Computed values

L12 Pt₃V by MACE-MPA-0 (machine-learned potential) → Hill-averaged shear modulus G_H 116.2 GPa, modulus of elasticity (Hill average) 302.9 GPa, single-crystal elastic constant C11 374.3 GPa, single-crystal elastic constant C12 197.2 GPa, single-crystal elastic constant C44 139.4 GPa, Hill-averaged Poisson ratio 0.303
monoclinic Ga₂YN₃ in C2/c, #15 by DFT-r2SCAN → ⟨d⟩ from the Ga site to its 6 NNs 2.213 Å
Sb₄Se₃Te₃, sheet, +3% biaxial strain in its plane by LAK → electron effective mass 0.14 m_e
zinc-blende tin carbide in F4̄3m, #216 by GW (G0W0@PBE) → computed direct gap E_g,dir 1.313 eV
In3PAs2 in P3m1 by GFN1-xTB (tight binding) → lowest Γ-point phonon frequency excluding acoustic modes (imaginary reported as negative) 19.35 cm^-1
orthorhombic Ga₂InP₂Sb in Imm2, #44 by PET-OMat-S (machine-learned potential) → Debye temperature from elastic wave velocities 283.3 K
Pt2Mo-type Ni₂V by LDA (VWN) → D(E) averaged from about 0.2 eV below to about 0.2 eV above E_F 0.899 states/eV per atom, average Fermi velocity 3.351 10⁵ m/s
monoclinic Nb₂HfC₃ in C2/m, #12, C2/m order with 39% unlike pairs by DFT-PBE → volume 11.7 A^3/atom
cubic TiSnBa₂O₆ in Fm3̄m, #225, -2% uniaxial strain along [110] by DFT-PBEsol (remark: doubtful) → hole effective mass (harmonic mean over directions) 1.042 m_e
tetragonal SnTa₂Sr₃O₉ in P4/mmm, #123 by MACE-MPA-0 (machine-learned potential) → Hill-averaged shear modulus G_H 72.77 GPa, modulus of elasticity (Hill average) 186.1 GPa, single-crystal elastic constant C11 287.2 GPa, single-crystal elastic constant C12 65.39 GPa, single-crystal elastic constant C13 70.87 GPa, single-crystal elastic constant C33 271.7 GPa
V2WCrN2 in P4mm by DFT-PBEsol → D(E) averaged from about 0.2 eV below to about 0.2 eV above E_F 0.482 states/eV per atom
Ag2CuIn in P3m1, +2.25% shear strain between [11-20] and [0001] by DFT-r2SCAN → computed bandgap 0.00 eV
buetschliite (CaK₂C₂O₆), +1.5% uniaxial strain along [1-100] by DFT-PBEsol → volume 13.7 A^3/atom [experimental value: unstrained CaK2C2O6 (R-3m): volume = 13.80 Å³/atom (diffraction)]
hexagonal Zr₃HfN₄ in P6̄m2, #187, -2.25% biaxial strain in the (0001) plane by DFT-PBEsol (remark: doubtful: the k-mesh, or the interpolation on it, may be too coarse) → D(E) averaged from about 0.2 eV below to about 0.2 eV above E_F 0.293 states/eV per atom
hexagonal cobalt(II) selenide (CoSe) in P6₃/mmc, #194, at 3 GPa by DFT-PBEsol → D(E) averaged from about 0.2 eV below to about 0.2 eV above E_F 0.901 states/eV per atom, average Fermi velocity 3.604 10⁵ m/s
InAlPSb in R3m, -1% biaxial strain in the (0001) plane by DFT (LDA) → volume 26.1 A^3/atom
HfO2 in Pca21, +2% biaxial strain in the (001) plane, other dimensions held by DFT-PBE → computed bandgap 4.40 eV [experimental value: unstrained HfO2 (amorphous): band gap = 5.7 eV (electron energy loss spectroscopy)]
monoclinic Zn₃GeO₄ in Cm, #8, at 3 GPa by DFT (LDA) → computed direct gap E_g,dir 0.616 eV
cubic Co₅Mn₃ in Im3̄m, #229 by PET-OMat-S (machine-learned potential) → Hill-averaged shear modulus G_H 83.85 GPa, modulus of elasticity (Hill average) 212.9 GPa, single-crystal elastic constant C11 231.4 GPa, single-crystal elastic constant C12 115.6 GPa, single-crystal elastic constant C44 107.5 GPa
tetragonal Zr₂EuBaO₆ in P4/mmm, #123 by DFT-PBEsol → formation energy -3.34 eV atom⁻¹
rhombohedral Mo₂Si₅C₇ in R3m, #160 by PET-OMAD-S (machine-learned potential) → lowest Γ-point phonon frequency excluding acoustic modes (imaginary reported as negative) 62.82 cm^-1
tetragonal Sn₂RuPdLa in I4̄m2, #119 by DFT-PBEsol → volume 21.9 A^3/atom
rhombohedral Si₂CGe in R3m, #160 by DFT-PBE → formation energy 0.38 eV atom⁻¹
InGaS2 in P-6m2 by rev-vdW-DF2 → unit-cell edge length a 3.744 Å, cell parameter along the c axis 15.83 Å, density ρ 4.299 g/cm³, ⟨d_NN⟩ 2.451 Å, minimum distance from Ga to any other atom 2.392 Å
BaCu3O4 in Cmmm, +3% biaxial strain in the (001) plane, other dimensions held by DFT (LDA) → computed bandgap 0.00 eV
cubic iron (Fe) in Fm3̄m, #225 by DFT (LDA) (remark: doubtful) → single-crystal elastic constant C44 289.1 GPa, Hill-averaged Poisson ratio 0.251, v_L (polycrystal) 8.059 km/s, v_t (polycrystal) 4.644 km/s, Debye temperature from elastic wave velocities 720.7 K [experimental value: Fe (Im-3m): longitudinal speed of sound = 5920 m/s, or 5.92 km/s (acoustic wave velocities), transverse speed of sound = 3224 m/s (293 K), Debye temperature = 464 K (single crystal, from elastic constants, from literature single-crystal elastic constants); Fe (α, bcc, Im-3m): Poisson's ratio = 0.28]
tetragonal Ga₃P₂Sb in I4̄m2, #119 by PET-OMAD-S (machine-learned potential) → Hill-averaged shear modulus G_H 35.85 GPa, modulus of elasticity (Hill average) 90.98 GPa, single-crystal elastic constant C11 119.6 GPa, single-crystal elastic constant C12 28.00 GPa, single-crystal elastic constant C13 48.77 GPa, single-crystal elastic constant C33 99.78 GPa
orthorhombic Sn₂PbCaO₆ in Amm2, #38 by DFT-PBE → density ρ 6.922 g/cm³, ⟨d_NN⟩ 2.106 Å, unit-cell edge length a 8.176 Å, unit cell dimension b 5.788 Å, cell parameter along the c axis 5.888 Å, ⟨d⟩ from the Ca site to its 12 NNs 2.889 Å
trigonal Al₂NP in P3̄m1, #164 by DFT (LDA) → D(E) averaged from about 0.2 eV below to about 0.2 eV above E_F 0.295 states/eV per atom, average Fermi velocity 9.966 10⁵ m/s
trigonal Ga₅In₃N₄As₄ in P3m1, #156, +1.5% uniaxial strain along [1-100] by DFT-PBE → computed bandgap 0.00 eV
monoclinic magnesium metavanadate (MgV₂O₆) in C2/m, #12 by DFT-PBE → hole effective mass (harmonic mean over directions) 3.500 m_e
layered hexagonal aluminum nitride in P6₃/mmc, #194 by DFT-PBE (remark: without LO-TO splitting) → highest optical phonon frequency at Γ 677 cm^-1 [experimental value: AlN (F-43m): highest zone-centre phonon = 646 cm⁻¹ (film, infrared spectroscopic ellipsometry)]